Computed values

With r2SCAN+rVV10, we obtain for Be3P2Se2 (I41/amd) a net magnetization of 0.00 Bohr magnetons per atom.
With r2SCAN, we obtain for K8Ba4Y4Se11SI3Br (No. 11) a calculated density of 3.96 g/cm^3, an E_hull (compound itself excluded from the hull) of 70 meV atom⁻¹ and a cohesive energy of the solid of 4.11 eV/atom.
Calculations on KAgTa2Si4O14 (No. 4) with r2SCAN yield a calculated density of 4.64 g/cm^3, an E_hull (compound itself excluded from the hull) of 14 meV atom⁻¹ and a cohesive energy of the solid of 6.37 eV/atom.
Calculations on Cu3AuO2 (No. 214) with r2SCAN+U yield a ΔHf of -0.44 eV/atom.
Calculations on stannite Cu2CdSnTe4 with HSE06+D3 yield a ΔHf of -0.25 eV/atom.
Calculations on the (301) face of Li3SrTa4O12 (No. 204) with r2SCAN+rVV10 yield a surface energy σ of 1.39 J m⁻².
With a learned potential, quasi-harmonic to first order, on a structure that the potential relaxed and DFT didn't, we obtain for Sc8CAs6 (No. 225) an αL (directional avg., 300 K, ML potential) of 9.4 ppm/K, an average linear CTE (300–1000 K, MLIP) of 10.1 ppm/K, a thermodynamic Grüneisen parameter at 300 K computed with a machine-learned interatomic potential of 1.32, a constant-volume temperature derivative of pressure at 300 K from a machine-learned force field of 2.40 MPa/K, an axial thermal expansivity along a at T = 300 K using a machine-learned force field of 9.4 ppm/K and an αb (300 K, MLIP) of 9.4 ppm/K.
Calculations on Cs2AgF4 (No. 64) with r2SCAN (remark: the magnetic order is undecided) yield a maximum local magnetic moment of 0.56 Bohr magnetons, a μ_0M_s of 0.08 T and a min(E_non-FM) − EFM of 0.0 meV per magnetic atom. In the lab, it shows a saturation moment per atom of 0.1286 μB (saturation magnetization).
Calculations on Sr3Nb4O8Te (No. 11) with PBEsol yield a calculated VBM–CBM gap of 1.03 eV.
With r2SCAN+rVV10, we obtain for PbSe (No. 141) a ΔHf of -0.63 eV/atom. In the lab, PbSe (Fm-3m) shows a formation enthalpy of -24.6 kcal/mol (298 K).
Calculations on the (013) face of KNaGa2BiSb7 (No. 31) with r2SCAN+rVV10 (remark: may be polar) yield a surface energy σ of 0.56 J m⁻².
Calculations on the (20-1) surface of TiTaO3N (P21) with r2SCAN yield a surface energy σ of 1.49 J m⁻².
Calculations on LaNdO2(O2) (No. 8) (temperature: 300) with HSE06 yield a phonon thermal conductivity along c at 300 K from Boltzmann transport calculations with the HSE06 hybrid functional of 6.58 W/mK.
Calculations on Pt5Te6 (No. 166) (spin-orbit: if heavy) with the Boltzmann equation for a metal (on r2SCAN's electron-phonon coupling, with PBEsol's spin-orbit correction) yield a resistivity due to phonon scattering at 300 K, calculated with the r2SCAN functional and any correction for spin-orbit interaction of 26.46 μΩ·cm, a lowest principal value of ρe-ph at 300 K from r2SCAN with any correction for spin-orbit interaction of 19.35 μΩ·cm, a ρ_max/ρ_min over directions (r2SCAN, SOC-corrected where applicable) of 5.16, a r2SCAN electron mean free path at 300 K, including any spin-orbit correction of 8.1 nm, an electron transport relaxation time τtr at 300 K (Drude model, r2SCAN, incl. any SOC correction) of 12.7 fs and an electrical resistivity of a square nanowire 8 nm wide at 300 K (r2SCAN, with any SOC correction) of 34.1 μΩ·cm.
Calculations on Cd4BeS5 (No. 82) with r2SCAN yield a calculated density of 4.54 g/cm^3, an E_hull (compound itself excluded from the hull) of 25 meV atom⁻¹ and a cohesive energy of the solid of 3.15 eV/atom.
Calculations on Ti3GeO8 (No. 115) with HSE06+D3 yield a calculated minimum direct band gap of 4.03 eV, a calculated density of 4.36 g/cm^3 and an E_hull (compound itself excluded from the hull) of 37 meV atom⁻¹.